Computed values

As measured, CaAl2 (Fd-3m) has a volume of 21.49 Å³/atom (diffraction). Within r2SCAN-L, C15 CaAl<sub>2</sub> (Fd-3m) is found to have an atomic volume of 20.7 Å^3/atom.
As measured, CaAl2Si2O7(OH)2·H2O (Cmcm) has a volume of 8.90 Å³/atom (diffraction). CaAl<sub>2</sub>Si<sub>2</sub>O<sub>7</sub>(OH)<sub>2</sub>·H<sub>2</sub>O (Cmcm) was studied in HSE, where its atomic volume equals 8.9 Å^3/atom.
When MgF2 (P42/mnm) is measured, the volume is 10.88 Å³/atom (diffraction). Within BLYP, tetragonal MgF<sub>2</sub> is found to have an atomic volume of 11.5 Å^3/atom.
In the lab, GaF3 (R-3c) shows a volume of 11.77 Å³/atom (293 K, diffraction). GaF3 (R-3c) was studied in r²SCAN, where its atomic volume equals 11.5 Å^3/atom.
As measured, Rb2In2(Te4O10)(TeO3)2 (P-1) has a volume of 17.27 Å³/atom (298 K, diffraction). Within r²SCAN, Rb2In2(Te4O10)(TeO3)2 (P-1) is found to have an atomic volume of 17.7 Å^3/atom.
When LaSi (Pnma) is measured, the volume is 25.16 Å³/atom (diffraction). Within rVV10, FeB-type LaSi is found to have an atomic volume of 26.1 Å^3/atom.
Within r2SCAN+D4, Ru2MnGe (Fm-3m) is found to have an atomic volume of 13.2 Å^3/atom.
In the lab, Ta2C (P-3m1) shows a volume of 13.77 Å³/atom (293 K, diffraction). anti-CdI2-type Ta<sub>2</sub>C was studied in AM05, where its atomic volume equals 13.6 Å^3/atom.
In the lab, ZrZn2 (Fd-3m) shows a volume of 16.86 Å³/atom (diffraction). Within optB88-vdW, C15 ZrZn2 (Fd-3m) is found to have an atomic volume of 16.7 Å^3/atom.
MoSi2-type OsAl<sub>2</sub> was studied in PET-OMATPES (a learned potential that was trained on r2SCAN), at its own relaxed structure and not DFT's, where its atomic volume equals 13.8 Å^3/atom.
Experimentally, TaCl5 (C2/m) has a volume of 26.38 Å³/atom (193 K, diffraction). TaCl5 (C2/m) was studied in PET-OMATPES (a learned potential that was trained on r2SCAN), at its own relaxed structure and not DFT's, where its atomic volume equals 28.6 Å^3/atom.
Within OFR2, skutterudite PrRu₄P₁₂ is found to have an atomic volume of 15.4 Å^3/atom.
Within MACE-MPA-0 (a learned potential that was trained on PBE), at its own relaxed structure and not DFT's, CsCl-type YCu is found to have an atomic volume of 21.3 Å^3/atom.
Experiment gives LuN (Fm-3m) a volume of 13.53 Å³/atom (diffraction). LuN (Fm-3m) was studied in r²SCAN, where its atomic volume equals 13.3 Å^3/atom.
EuCdGeS<sub>4</sub> (Ama2) was studied in LDA, where its atomic volume equals 21.9 Å^3/atom.
Within LAK, Sr(OH)<sub>2</sub> (Pnma) is found to have an atomic volume of 11.9 Å^3/atom.
As measured, CsO2 (I4/mmm) has a volume of 24.55 Å³/atom (diffraction). tetragonal CsO<sub>2</sub> was studied in rVV10, where its atomic volume equals 22.7 Å^3/atom.
Measurements on InCl (P213) find a volume of 29.56 Å³/atom (diffraction). alpha-InCl was studied in rev-vdW-DF2, where its atomic volume equals 29.1 Å^3/atom.
Experimentally, NaBa2Cu3S5 (C2/m) has a volume of 21.35 Å³/atom (293 K, diffraction). Within AM05, NaBa<sub>2</sub>Cu<sub>3</sub>S<sub>5</sub> (C2/m) is found to have an atomic volume of 20.7 Å^3/atom.
In experiments on Ti4O7 (P-1), the volume is 10.60 Å³/atom (diffraction). Ti<sub>4</sub>O<sub>7</sub> (P-1) was studied in B3LYP, where its atomic volume equals 10.9 Å^3/atom.
In experiments on LiYF4 (I41/a), the volume is 11.93 Å³/atom (diffraction). YLF (LiYF<sub>4</sub>) was studied in PBE0, where its atomic volume equals 12.0 Å^3/atom.
Measurements on Cu2CdGeS4 (Pmn21) find a volume of 19.85 Å³/atom (diffraction). Within BLYP, wurtzite-stannite Cu2CdGeS4 (Pmn21) is found to have an atomic volume of 21.8 Å^3/atom.
As measured, NiGa (Pm-3m) has a volume of 12.02 Å³/atom (diffraction). Within BEEF-vdW, B2 NiGa (Pm-3m) is found to have an atomic volume of 12.7 Å^3/atom.
Experimentally, Ba2ZnV2O8 (P21/c) has a volume of 15.12 Å³/atom (diffraction). Ba2ZnV2O8 (P21/c) was studied in HSE, where its atomic volume equals 15.4 Å^3/atom.